Computed values

PBE run on YSc3In3N7 (No. 107), +5.4% shear deformation between [110] and [001] finished: mean nearest-neighbour distance = 2.272 Å, minimum distance from In to its nearest neighbors = 2.314 Å, maximum distance from In to its first-shell neighbors = 2.369 Å
PET-OMat-S+D3(BJ) (machine-learned potential) run on Na2CoGaO4 (No. 12), +0.8% [010] uniaxial strain finished: E(ε) − E(0) = 0.475 meV per atom, tension-positive uniaxial stress = 1.907 GPa
PBE+U run on Li4Mn5Sn3O16 (No. 8) finished: a-axis lattice constant = 10.53 Å, cell parameter along the b axis = 6.106 Å, cell length c = 9.927 Å, ∠(a, c) of the conventional cell = 90.10 deg
r²SCAN+rVV10 run on Co10Pd5Ni (Pm) finished: magnetic moment = 1.36 μB/atom
LDA run on FeCo2 (P-6m2), at 12 GPa finished: magnetic moment = 0.47 μB/atom
r²SCAN+SOC run on BeLa2Sb2Te (No. 187), P = 3 GPa finished: electron band mass = 0.52 m₀
HSE06 run on InSe, two-dimensional (2D) nanosheet, under an in-plane biaxial strain of +2.4% finished: theoretical minimum direct energy gap = 1.843 eV
r²SCAN run on Mg2CdZn2O5 (No. 160) finished: volume = 12.7 Å³/atom
MACE-MPA-0 (machine-learned potential) run on α-BeSO4, -2% [110] uniaxial strain finished: volume = 12.2 Å³/atom; vs expt.: unstrained BeSO4 (I-4): volume = 11.59 Å³/atom (diffraction)
PBEsol run on GeSiN2O (No. 4) finished: theoretical minimum direct energy gap = 3.812 eV
SCAN run on ZrO2 (Pbcn) finished: hole effective mass (harmonic mean over directions) = 2.037 m₀
r²SCAN run on W3Mo5N8 (P3m1), at 2 GPa finished: volumetric strain = -0.524 %
PET-OMat-S (machine-learned potential) run on CSi5N8 (No. 82) finished: volume = 9.1 Å³/atom
PBEsol run on Mg3Cd3P4 (No. 111) finished: a-axis lattice constant = 6.074 Å, cell length c = 6.002 Å, density = 4.005 g/cc, mean nearest-neighbour distance = 2.602 Å
LDA run on Sb2SeTe2, sheet (remark: doubtful) finished: conduction band minimum below the vacuum level = 4.37 eV
HSE03 run on Rb3AuO2 (No. 167) finished: theoretical minimum direct energy gap = 2.990 eV
PBE run on RuCo2NiSi8 (No. 160) finished: volume = 13.5 Å³/atom
HSE06@PBE run on SnZnTe2 (No. 160) finished: theoretical minimum direct energy gap = 0.673 eV
PET-MAD-S 1.6 (machine-learned potential) run on BaCaCd2Si2 (No. 25) finished: formation enthalpy = -0.37 eV/atom
WC run on GeMo3C3Sn (P3m1) (remark: doubtful: it includes the strain energy of another functional's geometry) finished: formation enthalpy = 0.58 eV/atom
GFN1-xTB (tight binding) run on SnSi3 (R3m) finished: minimum optical phonon frequency ω_min at the Γ point (imaginary modes negative) = 57.98 1/cm
HSE06 run on Li2Mn3GaO8 (No. 166), P = 16 GPa finished: magnetic moment = 0.57 μB/atom
WC run on MoTaS2Se2 (No. 156) finished: theoretical energy band gap = 0.00 eV
r²SCAN run on GaAlN2 (No. 156) finished: electron band mass = 0.30 m₀
PBEsol run on TiSiO4 (No. 65), with the lattice vectors of SnSiO4 finished: Debye temperature (elastic) = 863.3 K
BLYP run on SrCaCd4P4 (C2/m) finished: electron band mass = 0.10 m₀
PBE+D3(BJ) run on CdZnAsI (No. 156) finished: minimum optical phonon frequency ω_min at the Γ point (imaginary modes negative) = 28.20 1/cm
PET-OMat-S (machine-learned potential) run on Ru3HgC (No. 221) finished: volume = 13.8 Å³/atom
PET-OMAD-S+D3(BJ) (machine-learned potential) run on Ga2AlN3 (No. 119) finished: volume = 10.9 Å³/atom
PW91 run on GaAlP2 (P-4m2), +2.4% biaxial strain in the (110) plane, other dimensions held finished: E(ε) − E(0) = 12.98 meV per atom, average in-plane stress (tensile positive) = 3.960 GPa
r²SCAN run on PtNiAl3 (P3m1), at 4 GPa finished: a-axis lattice constant = 4.076 Å, cell length c = 5.008 Å, density = 7.715 g/cc, mean nearest-neighbour distance = 2.449 Å, minimum distance from Pt to its nearest neighbors = 2.479 Å, maximum distance from Pt to its first-shell neighbors = 2.820 Å
PBE run on SnGe5N8 (No. 216), +0.8% [001] uniaxial strain (remark: doubtful) finished: hole effective mass (harmonic mean over directions) = 0.958 m₀